DFT results

Formula; Symmetry; Case; experiment; Theory; Remark; Result
YNiAl₄Sn₂; R3̄m, No. 166; at the lattice parameters of YNiAl₄Ge₂; -; DFT-LDA; -; DOS near EF (about ±0.2 eV) 0.216 states/eV per atom
CoP2O6; P-31m; -; -; B1WC; not the ground state; net magnetization 0.3 μ_B/atom
CsRbAg₂SSe; Amm2, No. 38; -; -; HSEsol; -; calculated smallest direct gap 2.572 eV
beta-UCdO₄; -; +1.6% [001] uniaxial strain; unstrained UCdO4 (Cmmm): volume = 14.09 Å³/atom (diffraction); PET-MAD-S 1.6 (machine-learned potential); -; mean atomic volume 14 Å³/atom
Pd4Ag2Hg; Immm; -; -; r²SCAN+SOC; -; calculated band gap 0.0 eV
Ta₅Mn₂; C2/m, No. 12; -; -; DFT (r2SCAN); -; mean atomic volume 16 Å³/atom
RbKSc₂Sb₂O; I4mm, No. 107; -; -; revTPSS; -; DOS near EF (about ±0.2 eV) 0.058 states/eV per atom
AlAsSiS; P3m1, No. 156; -; -; rev-vdW-DF2; -; ΔHf -0.5 eV per atom